DFT results

According to HSE06, ordered Hg0.25Mg0.75Te0.5Se0.5 (space group Cmm2, orthorhombic) (remark: doubtful: it includes the strain energy of another functional's geometry) has a ΔE_mix vs. P-43m HgMg3Se4 and P-43m HgMg3Te4 of 16.74 meV atom⁻¹. At the HSE06 level, InPt2Zn (space group Pmm2, orthorhombic) shows a polycrystalline transverse sound velocity of 1.470 km/s and a Debye temperature from elastic constants of 196.5 K. According to r²SCAN+D3(BJ), AgAsSe (space group P-3m1, trigonal) (on the lattice of CuAsSe) has a mean density of states in a window of roughly ±0.2 eV centred on EF of 0.334 states/eV per atom. At the DD-RSH-CAM level, TlRb3Cl4 (space group I4/mmm, tetragonal) (-1.5% biaxial strain in the (100) plane) shows a calculated band gap of 6.41 eV. At the HSE03 level, Al2Co3Ge2 (space group Immm, orthorhombic) (on the lattice of Co3Ga2Ge2) shows a mean density of states in a window of roughly ±0.2 eV centred on EF of 0.307 states/eV per atom. At the LDA level, GeBi2Te4 (space group R-3m) (+1.5% uniaxial strain along [1-100]) shows an average volume per atom of 31.1 Å³/atom. In experiments on unstrained GeBi2Te4 (R-3m), the volume is 29.61 Å³/atom (diffraction). According to r²SCAN+D3(BJ)+SOC, 1T-VS2 has a magnetic moment per atom of 0.32 μB per atom. At the PET-MAD-S 1.6 (machine-learned potential) level, PtMo3GeSi3 (space group P4mm, tetragonal) shows a bulk modulus K of 202 GPa. At the vdW-DF-cx level, AuCaSr3 (space group Pm-3m, cubic) (remark: without LO-TO splitting) shows a highest phonon wavenumber at q = 0 (without LO–TO splitting) of 173 cm-1. At the HISS+SOC level, SnAuNi (space group I4/mmm, tetragonal) (-0.75% uniaxial strain along [100]) shows a mean density of states in a window of roughly ±0.2 eV centred on EF of 0.400 states/eV per atom. According to PBEsol, CuPt2Hf (space group P4/mmm, tetragonal) has a lowest optical phonon frequency at Γ (imaginary shown as negative) of 96.75 cm-1, a basal-plane ρe-ph at 300 K of 46.46 micro-ohm cm, a phonon-limited resistivity along the c axis at 300 K of 13.13 micro-ohm cm, an electron-phonon interaction constant lambda of 0.363 and an electronic MFP λe (T = 300 K) of 5.689 nm. According to GW (G0W0 from PBE), Na2KSb (space group Fm-3m, cubic) (-0.8% biaxial strain in the (001) plane) has a calculated band gap of 1.63 eV. As measured, Na2KSb (cubic, AlCu2Mn type, Fm-3m) has a band gap of 1.0 eV (p-type). According to PBEsol, Pt2Si (space group I4/mmm) has a lowest optical phonon frequency at Γ (imaginary shown as negative) of 137.4 cm-1. According to PET-MAD-S 1.6 (machine-learned potential), TaIrSi (space group F-43m) has an average volume per atom of 17.4 Å³/atom. Experimentally, TaIrSi (Pnma) has a volume of 14.64 Å³/atom (diffraction). According to PET-OMat-S (machine-learned potential), TaRhPtCu (space group F-43m) has a lowest optical phonon frequency at Γ (imaginary shown as negative) of 115.8 cm-1. According to PBEsol, CdZn3S3Te (space group Cm) (+3% uniaxial strain along [100], other dimensions held) has a strain energy of 6.317 meV atom⁻¹ and a uniaxial stress (tension positive) of 2.937 GPa. According to SevenNet-0 (machine-learned potential), CsCdBi (space group P4/nmm) (+5.4% shear strain between [100] and [001]) has a lowest optical phonon frequency at Γ (imaginary shown as negative) of 27.05 cm-1. At the vdW-DF level, TiO3 (space group R-3m, rhombohedral) (remark: doubtful: a missing or small moment may come from starting with too little spin, or none) shows a mean density of states in a window of roughly ±0.4 eV centred on EF of 1.013 states/eV per atom and a maximum local spin moment of 0.000 Bohr magnetons. At the MACE-MPA-0 (machine-learned potential) level, Sc4Au6CuAg (space group I4mm) shows a Voigt–Reuss–Hill shear modulus of 51.33 GPa, a Young's modulus (Voigt–Reuss–Hill average) of 134.2 GPa, an ω_max(Γ) of the simulation cell of 221.0 cm-1, a ΔE_mix vs. P4mm Sc2Au3Ag and P4mm Sc2Au3Cu of 5.960 meV atom⁻¹, an isotropic Poisson ratio (VRH) of 0.307 and a longitudinal acoustic velocity (polycrystalline average) of 4.008 km/s. At the BEEF-vdW level, RhFe2Mo (space group I4/mmm, tetragonal) (remark: doubtful) shows an enthalpy of formation of 0.05 eV/atom. According to SCAN+rVV10, Sc2ZrGaN (space group P4/mmm) has an enthalpy of formation of -1.24 eV/atom. At the r²SCAN+SOC level, ScLaPt2Al2 (space group P-3m1) shows an average volume per atom of 20.2 Å³/atom. According to r2SCAN, Ba4Te3Se (space group Pm-3m) (on the lattice of Ba4PoTe3) has a lowest optical phonon frequency at Γ (imaginary shown as negative) of 39.44 cm-1, a mean clamped-ion dielectric constant of 5.031, a n_avg (long-wavelength limit, mean over directions) of 2.243 and a Δn (ne − no) of 0.000. At the MACE-MPA-0 (machine-learned potential) level, PbMn2BaGe (space group Cmcm, orthorhombic) (remark: not the ground state; doubtful: the cell and its end members may not have kept one structure) shows a ΔE_mix vs. I4/mmm BaMn2Ge2 and I4/mmm BaMn2Pb2 of -9.996 meV atom⁻¹.